{"compound": "ordered W0.25Mo0.75Se0.75S0.75Te0.5", "space_group": "Pm, No. 6", "system": "+4.5% biaxial strain in the (001) plane", "method": "vdW-DF-cx", "calculated energy band gap [eV]": 0.00}
{"compound": "SiZrO4", "space_group": "R-3m, No. 166", "method": "r2SCAN meta-GGA", "calculated energy band gap [eV]": 1.97, "expt.": "SiZrO4 (I41/amd): band gap = 7.1 eV (estimate from synchrotron-excited luminescence spectra)"}
{"compound": "β-gallium(II) sulfide", "system": "started as P63/mmc", "method": "HSE06@PBE", "calculated energy band gap [eV]": 2.24, "expt.": "band gap = 2.5 eV"}
{"compound": "Ga3SbAs2", "space_group": "I-4m2, No. 119", "method": "DFT (PBEsol)", "calculated energy band gap [eV]": 0.00}
{"compound": "alpha-BeCl2", "space_group": "Ibam", "system": "+1.5% uniaxial strain along [001]", "method": "PBE0@PBE", "calculated energy band gap [eV]": 8.63}
{"compound": "ordered In0.4Ga0.6P", "space_group": "R3m, No. 160", "system": "at 6 GPa", "method": "PBEsol0", "calculated energy band gap [eV]": 2.36, "expt.": "In0.4Ga0.6P (alloy, F-43m): band gap = 1.85 eV (approximate; 30-35 nm film made by In ion implantation of GaP(111) and annealing)"}
{"compound": "SrAl2ZrO6", "space_group": "I-42m, No. 121", "system": "at 10 GPa", "method": "GW (G0W0@PBE)", "calculated energy band gap [eV]": 4.51}
{"compound": "In8N5Sb3", "space_group": "Pm, No. 6", "method": "DFT (PBE)", "calculated energy band gap [eV]": 0.00}